Computed values

Ta3N5 in Imm2, +3% biaxial strain in the (001) plane, other dimensions held / PET-OMAD-S+D3(BJ) (machine-learned potential) / ΔE vs. the undeformed cell 35.78 meV/atom / mean in-plane stress σ_∥ (positive = tensile) 15.79 GPa
Cs2NaFe3F12 in C2/m / PBE+U / V/N 17.2 Å3/atom
ReSSe in P-6m2, No. 187, keeping the WSSe lattice / PBE+D3(BJ) / magnetization M 0.06 Bohr magnetons per atom
FeSi-type RuSi in P213 / PET-OMat-S (machine-learned potential) (remark: without LO-TO splitting) / top zone-centre optical mode 431 1/cm
CrPdOSe in Pm, No. 6, +3% axial strain in the [100] direction / SCAN / near-Fermi-level density of states (DOS, window half-width ≈ 0.4 eV) 0.463 states/eV per atom / maximum local spin moment 2.706 μ_B
CdZnS2 in P-4m2 / DFT (PBEsol) (remark: without LO-TO splitting) / top zone-centre optical mode 306 1/cm
VTaHfC3 in P3m1, No. 156 / r2SCAN meta-GGA (remark: doubtful: it includes the strain energy of another functional's geometry) / E_f -0.80 eV atom⁻¹
Sn2GeSiO8 in P2/m, No. 10, under biaxial strain of +1.5% in the (001) plane / HSE06@PBE / calculated minimum vertical band gap 2.734 eV
BiAlO3 in R3m, No. 160, under biaxial strain of +3% in the (0001) plane / r2SCAN meta-GGA (remark: doubtful) / maximum first-shell bond length around oxygen 2.025 Å
Zn6SSe2Te3 in P3m1 / DFT-LDA (remark: doubtful: it includes the strain energy of another functional's geometry) / E_f -0.51 eV atom⁻¹
Zn3S2Se in I-4m2, No. 119, -1.5% biaxial (001) strain at constant perpendicular cell length / Stillinger-Weber (force field) / ΔE vs. the undeformed cell 5.500 meV/atom / mean in-plane stress σ_∥ (positive = tensile) -2.964 GPa
Ga2AlN3 in P3m1, No. 156, -2% axial strain in the [11-20] direction / DFT (PBEsol) / effective mass of electrons 0.23 m_e
Nb2O5 in Cmmm, No. 65, [001] axis strained by +2%, remaining dimensions unchanged / PET-OMAD-S (machine-learned potential) / ΔE vs. the undeformed cell 10.29 meV/atom / σ_uniaxial (tensile > 0) 11.60 GPa
K2TaNbO6 in P-31c / MACE-MPA-0 (machine-learned potential) / V/N 16.0 Å3/atom
ScGaBiAlO6 in R3 / DFT (PBE) (remark: without LO-TO splitting) / top zone-centre optical mode 659 1/cm
Cu2Se in Pn-3m, at 1.5 GPa / PET-OMat-S (machine-learned potential) / V/N 22.9 Å3/atom; vs expt.: Cu2Se (F-43m) at ambient pressure: volume 16.60 Å³/atom (diffraction)
CdF2 in P6222, No. 180 / GLLB-SC / calculated minimum vertical band gap 7.629 eV; vs expt.: CdF2 (Fm-3m): smallest direct gap 8.7 eV
WPCl, sheet / DFT (PBEsol) / lowest ω_opt(Γ) (< 0 if imaginary) 220.6 1/cm
GeSi3 in R3m, +1.5% biaxial strain in the (0001) plane / r2SCAN+rVV10 / V/N 21.1 Å3/atom
TiVO4 in I-4m2, No. 119, under biaxial strain of -1% in the (110) plane / MACE-MPA-0 (machine-learned potential) / ΔE vs. the undeformed cell 1.485 meV/atom / mean in-plane stress σ_∥ (positive = tensile) -2.062 GPa
ZrSiN2O in Cc, No. 9, keeping the GeSiN2O lattice / DFT (PBE) / hole conductivity effective mass (directional harmonic mean) 1.150 m_e
Mn2SeTe in P-6m2, No. 187, under biaxial strain of +0.5% in the (11-20) plane / DFT (PBE) / V/N 21.2 Å3/atom
LaGaTe3 in P3m1, No. 156 / PBE+D3(BJ) / lowest ω_opt(Γ) (< 0 if imaginary) 25.41 1/cm
InScN2 in P3m1, No. 156 / PET-OMAD-S (machine-learned potential) / elastic stiffness c44 43.82 GPa